Computed values

At the WC level, zinc-blende aluminium arsenide (F-43m) ((001) in-plane biaxial strain of -1%) (remark: without LO-TO splitting) shows a top zone-centre optical mode of 360 cm⁻¹. Experiment gives unstrained AlAs (zinc blende, F-43m) a highest zone-centre phonon of 363 cm⁻¹ (Raman).
At the LDA level, MgSn5Se6 (Cmm2) shows a mass density of 5.915 g/cc, an avg. NN distance rNN of 2.775 Å, an a-axis lattice constant of 7.317 Å, a b-axis length of 21.48 Å, a c-axis length of 3.899 Å and an average distance from the Mg site to its 4 nearest neighbors of 2.577 Å.